{"compound": "YIn4N5", "space_group": "Immm", "method": "DFT-PBE", "mass per unit volume [g/cm^3]": 7.683, "⟨dNN⟩ [Å]": 2.344, "unit-cell parameter a [Å]": 3.358, "cell parameter along the b axis [Å]": 4.792, "cell length c [Å]": 16.61, "In-site bond length averaged over the 6 nearest neighbours [Å]": 2.368}
{"compound": "ordered In0.25Ga0.75N", "space_group": "Amm2", "method": "PET-OMat-S+D3(BJ) (machine-learned potential)", "average volume per atom [Å^3/atom]": 13}
{"compound": "Mg6S5Se", "space_group": "P3m1", "system": "biaxially strained by +1% in the (10-10) plane", "method": "DFT-PBEsol", "average volume per atom [Å^3/atom]": 23}
{"compound": "CaH2 (calcium hydride)", "space_group": "Fm-3m", "system": "pressurized to 1.5 GPa", "method": "AM05", "remark": "without LO-TO splitting", "highest phonon wavenumber at q = 0 (without LO–TO splitting) [cm⁻¹]": 949}
{"compound": "Cd2MnTe3", "space_group": "Cm", "method": "DFT-PBEsol", "average volume per atom [Å^3/atom]": 32}
{"compound": "CaLu2ZrCu4", "space_group": "R-3m", "method": "MACE-MPA-0 (machine-learned potential)", "min. optical phonon freq. at Γ (imag. as negative) [cm⁻¹]": 63.97}
{"compound": "Cd2ZnCl6", "system": "free-standing 2D crystal, in-plane strain: +1.2%, biaxial", "method": "DFT-HSE06", "computed band gap Eg [eV]": 5.8}
{"compound": "Sb2Te3 (antimony telluride)", "space_group": "R-3m", "system": "biaxially strained by -3% in the (0001) plane", "method": "r²SCAN+rVV10", "average volume per atom [Å^3/atom]": 32, "lab value": "unstrained Sb2Te3 (R-3m): volume 31.97 Å³/atom (302 K, diffraction)"}
{"compound": "tetradymite-type Sb2SeTe2", "system": "+1.6% biaxial strain in (0001), no Poisson relaxation", "method": "PBE+D3(BJ)", "remark": "without LO-TO splitting", "highest phonon wavenumber at q = 0 (without LO–TO splitting) [cm⁻¹]": 175, "lab value": "unstrained Sb2SeTe2 (rhombohedral tetradymite-type, R-3m): highest zone-centre phonon 168 cm⁻¹ (300 K, polarised micro-Raman)"}
{"compound": "VSSe", "space_group": "P3m1", "method": "PBE+D3(BJ)", "density of states within about 0.2 eV of the Fermi energy [states/eV per atom]": 0.636, "near-EF spin polarization [%]": -0.75, "highest spin magnetic moment among all atomic sites [Bohr magnetons]": 0.470}
{"compound": "SnO2 (tin dioxide)", "space_group": "P63/mmc", "method": "DFT-r2SCAN", "average volume per atom [Å^3/atom]": 29, "lab value": "SnO2 (P42/mnm): volume 11.91 Å³/atom (diffraction)"}
{"compound": "diamond cubic silicon", "method": "DFT (LDA)", "remark": "doubtful: it includes the strain energy of another functional's geometry", "relative energy vs. the I-43m polymorph [meV per atom]": -95.27}